Calculated properties

We ran HSE06 on Li2MgNi3H9 (P-3m1) (+3% biaxial strain in the (0001) plane, other dimensions held) and found that its calculated electronic band gap is 0.0 eV.

We ran rev-vdW-DF2 on copper metasilicate (Pmma) (-2.4% (001) biaxial strain, out-of-plane dimension fixed) (remark: not the ground state) and found that its calculated electronic band gap is 0.3 eV. Experiment gives unstrained CuSiO3 (dehydrated dioptase, R-3) a band gap of 3.52 eV (powder, 300 K, UV-VIS reflectance).

We ran HSE06@PBE on hexagonal cadmium sulfide ((10-10) biaxial strain, ε = +2%) and found that its calculated electronic band gap is 2.0 eV. In experiments on unstrained CdS (wurtzite, P63mc), the band gap is 2.42 eV (at Γ).

When antiperovskite Sc3InN (Pm-3m) (+1.5% uniaxial strain along [001], other dimensions held) is calculated with PBEsol, the calculated electronic band gap is 0.0 eV.